At the SevenNet-0 (machine-learned potential) level, Na2V3Cl8 (R-3m) (remark: not the ground state) shows a C44 of 4.88 GPa, an isotropic Poisson ratio (VRH) of 0.350, a longitudinal sound velocity vl (polycrystalline) of 3.529 km s⁻¹, a shear sound speed (polycrystalline) of 1.696 km s⁻¹ and a ΘD (elastic) of 196.5 K.

Experimentally, GaAlO3 (alloy, R-3c) has a band gap of 6.45 eV (film, XPS energy-loss onset). At the HSE06@PBE level, monoclinic GaAlO3 (Cm, No. 8) (+1.6% biaxial strain in the (001) plane, other dimensions held) shows a theoretical electronic band gap of 4.50 eV.